First-principles data

[HSE06+D3] Br4 Pd1 Pt1 in R3m, #160: computed direct band gap = 2.36 eV, computed SOC-corrected band gap = 2.06 eV, ρ = 6.63 g/cc, energy relative to competing phases = 21 meV/atom
[PBE] Ge1 Li1 Ni1 Sc1 in F4̄3m, #216: computed direct band gap = 1.01 eV
[HSEsol] Ba1 Cu2 Se4 Si1 in Ama2, #40: computed direct band gap = 2.56 eV, ρ = 5.27 g/cc, energy relative to competing phases = -31 meV/atom [observed: Ba1 Cu2 Se4 Si1 (P3221): band gap 2.62 eV (powder); Ba1 Cu2 Se4 Si1 (trigonal): density 5.281 g/cm³ (single crystal, calculated from X-ray cell)]
[HSE06] NaNbO3 in Pm-3m: computed direct band gap = 3.81 eV [observed: NaNbO3 (Pbcm): smallest direct gap 4.45 eV (295 K, spectroscopic ellipsometry)]
[HSE06] Li2ZrN2 in P-3m1: computed direct band gap = 3.52 eV
[r²SCAN0] Li3 O4 P1 in I4̄2m, #121: computed direct band gap = 9.91 eV, ρ = 2.56 g/cc, energy relative to competing phases = 20 meV/atom [observed: Li3 O4 P1 (orthorhombic): density 2.41 g/cm³; Li3 O4 P1 (γ, Pnma): band gap 8.0 eV (single crystal)]
[HSE06] F1 Na1 in P6₃/mmc, #194: computed direct band gap = 7.66 eV, ρ = 2.31 g/cc, energy relative to competing phases = 41 meV/atom [observed: F1 Na1 (Fm-3m): optical gap 10.6 eV (lowest absorption peak); F1 Na1 (cubic, Fm-3m): density 2.79 g/cm³ (single crystal, 298 K)]
[HSE06] Br1 O3 Rb1 in R3m, #160: computed direct band gap = 5.40 eV
[HSE06] Cu1 K1 Te2 Zn1 in I4̄m2, #119: computed direct band gap = 1.94 eV
[HSE06] O5 Tl1 V2 in P4/n, #85: computed direct band gap = 3.09 eV
[r²SCANh] As2 Ba2 Zn1 in Ibam, #72: computed direct band gap = 1.50 eV, ρ = 5.29 g/cc, energy relative to competing phases = -67 meV/atom
[PBE] Cs3Tl3Bi2 in Cmcm: computed direct band gap = 0.68 eV
[HSE06] Se3Br2 in C2/m: computed direct band gap = 2.51 eV
[HSE06] Cl2 Hg3 Te2 in I2₁3, #199: computed direct band gap = 2.94 eV [observed: smallest direct gap 2.82 eV (295 K, absorption edge)]
[r²SCANh] Li4 O5 W1 in P1̄, #2: computed direct band gap = 4.92 eV, computed SOC-corrected band gap = 4.82 eV, ρ = 5.51 g/cc, energy relative to competing phases = -48 meV/atom [observed: optical gap 4.12 eV (powder, absorption onset in UV-Vis diffuse reflectance), band gap 4.12 eV (powder, UV-Vis diffuse reflectance)]
[HSE06] Cl6 Pd1 Pt2 in C2/m, #12: computed direct band gap = 2.13 eV